First-principles data

Te₂Se in P6₃mc; r2SCAN+rVV10; shear elastic modulus 14 GPa; tensile modulus 36 GPa
W₃TaB₄ in Pm; PBEsol; shear elastic modulus 175 GPa; tensile modulus 449 GPa
ZrCaK₂Te₄ in P2/m; r2SCAN+rVV10; shear elastic modulus 19 GPa; tensile modulus 48 GPa
Sc₃C₂Cl in P6₃/mmc; r2SCAN; shear elastic modulus 70 GPa; tensile modulus 173 GPa
Ru₄TaHf₃ in Im3̄m; r2SCAN; shear elastic modulus 100 GPa; tensile modulus 261 GPa
Ca2YNiGa3 in Imm2; PBEsol; shear elastic modulus 27 GPa; tensile modulus 68 GPa
Ba2SrO(O2)2 in I4/mmm; r2SCAN; shear elastic modulus 43 GPa; tensile modulus 110 GPa
Bi₄Ge₅BO₁₇F in P1; PBEsol; shear elastic modulus 34 GPa; tensile modulus 85 GPa
InVO4 in P-1; r2SCAN+rVV10; shear elastic modulus 34 GPa; tensile modulus 86 GPa
monoclinic HfO2 in P21/c; r2SCAN; shear elastic modulus 103 GPa; tensile modulus 265 GPa; vs expt.: shear modulus = 109.2 GPa (powder, sonic resonance at room temperature), Young's modulus = 240 GPa (monoclinic, 298 K)
Pb7LaGdTh7Cl48 in P1; r2SCAN+rVV10; shear elastic modulus 8 GPa; tensile modulus 21 GPa
TiSiN₂ in Pmma; r2SCAN; shear elastic modulus 145 GPa; tensile modulus 354 GPa
V₃B₄S in P6̄m2; r2SCAN; shear elastic modulus 209 GPa; tensile modulus 493 GPa
ErTbBr₃ in Pbam; r2SCAN+rVV10; shear elastic modulus 12 GPa; tensile modulus 28 GPa
Sr4Bi2Se in Pbam; r2SCAN; shear elastic modulus 18 GPa; tensile modulus 44 GPa
Re₄V₃N₆ in P6̄m2; PBEsol; shear elastic modulus 248 GPa; tensile modulus 613 GPa